First-principles data

Bi₂CaMg₂ in P3̄m1 / r2SCAN meta-GGA / lattice parameter along the a axis: 4.747 Å / unit cell dimension c: 7.705 Å / mass per unit volume: 5.595 g/cm3 / avg. NN distance rNN: 2.996 Å / min. Ca–1NN distance: 3.318 Å / largest Ca–ligand distance in the first coordination shell: 3.318 Å [experimental value: a = 4.724, c = 7.651 Å (173 K, diffraction), density 5.8 g/cm³ (Al2CaSi2 type, direct density measurement)]
cubic zinc monoselenide, at 3 GPa / PW91 / theoretical Eg (direct): 1.273 eV [experimental value: ZnSe (cubic, F-43m) at ambient pressure: band gap 2.67 eV (300 K)]
half-Heusler TaFeSb in F-43m / GGA-PBE / low-frequency dielectric constant: 36.8
S₅Se₃SnW₃ in P3m1 / PBE+D3(BJ) / electronic density of states near the Fermi level (within about 0.4 eV): 0.175 states/eV per atom